Simulation summary

[Boltzmann equation in r²SCAN+U] tetragonal CrMnMg30O32 [P4/mmm, no. 123] (remark: without scattering by spins): ratio of the best direction's lattice thermal conductivity to the worst's at 300 K by the Boltzmann equation in r2SCAN+U = 1.12, lattice thermal conductivity in r2SCAN+U at 300 K in the worst direction = 21.7 W/(m K), mean lattice thermal conductivity at 300 K by the Boltzmann equation in r2SCAN+U = 23.41 W/(m K)
[r²SCAN] monoclinic Be2ZnTe3 [Cc, no. 9]: electronic permittivity by r2SCAN = 7.22
[r²SCAN] (0001)-oriented hexagonal Ti3C2As surface [P63/mmc, no. 194]: surface energy = 1.5 J/m2
[phonons at Γ and the response to a field (r²SCAN+rVV10)] Ge2SiS6 [C2/c]: static permittivity, as AMSET was given it = 8.2, polar phonon's effective energy = 36 meV
[HSE06] orthorhombic Pd3Cs2Se4 [Fmmm, no. 69]: formation energy = -0.9 eV/atom
[PBEsol] (1 0 3)-oriented tetragonal Bi2SnLa4 surface [I-42d, no. 122]: surface energy = 0.9 J/m2
[r²SCAN with the gap of HSE06, with independent particles] La6Ga11TaO28 [C2]: film's extinction coefficient k at 193 nm = 0.32, film's refractive index n at 193 nm = 2.49
[r²SCAN] cubic Zr4AlSe8 [F-43m, no. 216]: volume = 25 Å³/atom
[r²SCAN+rVV10] rhombohedral TiK2Si3O9 [R3, no. 146]: formation energy = -3.0 eV/atom; vs experiment: TiK2Si3O9 (wadeite, P63/m): formation enthalpy -4395.1 kJ/mol (298 K, drop-solution calorimetry)
[HSE06] Ag3AuTe2 [I4132]: computed least direct gap = 0.59 eV; vs experiment: band gap 0.58 eV (cubic petzite, powder, 300 K, UV-Vis-NIR diffuse reflectance)
[r²SCAN] cubic CoGe2 (cobalt digermanide) [Fm-3m, no. 225]: computed band gap = 0.0 eV; vs experiment: CoGe2 (phase not stated): band gap 0 eV (metallic, no gap)
[r²SCAN+rVV10] (0 0 1)-oriented monoclinic Cu2La4O surface [C2/m, no. 12]: work function = 2.5 eV
[r²SCAN+rVV10] (1 0 1)-oriented monoclinic Ba3Ge2N2 surface [P21/m, no. 11]: surface energy = 0.8 J/m2
[PBEsol] Heusler AlTiNi2: resistivity at 300 K of a square wire 8 nm wide = 48.4 μΩ cm
[HSE06, on the structure from r²SCAN] monoclinic Ba2CuAs2O8 [C2/m, no. 12]: electronic permittivity = 2.81
[r²SCAN+rVV10] monoclinic In5TlS6 [P21/m, no. 11]: lattice thermal conductivity in its best direction at 300 K by the Boltzmann equation in r2SCAN = 0.96 W/(m K)